PBE0@PBE gives AlB3N4 in Imm2 a theoretical minimum direct energy gap of 5.031 eV.
DFT (PBEsol) gives 4H-SiC in P63mc (+2% biaxial strain in the (11-20) plane) a theoretical minimum direct energy gap of 3.040 eV. In the lab, unstrained SiC (cubic, F-43m) shows a smallest direct gap of 6.0 eV (300 K).
GW (G₀W₀@LDA) gives rock-salt lithium chloride in Fm-3m a theoretical minimum direct energy gap of 8.861 eV. Experiment gives it a band gap of 9.5 eV (approximate, exciton absorption not clearly separated, optical absorption).
HSE06@PBE gives SnHfCd2O6 in I4/m a theoretical minimum direct energy gap of 2.451 eV.
GLLB-SC predicts that ditantalum pentoxide in Cmmm (under biaxial strain of +2.4% in the (010) plane) has a theoretical minimum direct energy gap of 4.631 eV. In experiments on unstrained Ta2O5 (Amm2), the band gap is 4.0 eV (powder, diffuse reflectance).
HSE06@PBE gives ordered Mg0.5Hg0.5Se in Pm (under biaxial strain of -0.5% in the (001) plane) a theoretical minimum direct energy gap of 1.341 eV.
WC predicts that BiGaO4 in P3121 has a theoretical minimum direct energy gap of 1.065 eV.
B3LYP predicts that ZrSn3O8 in P2 has a theoretical minimum direct energy gap of 4.138 eV.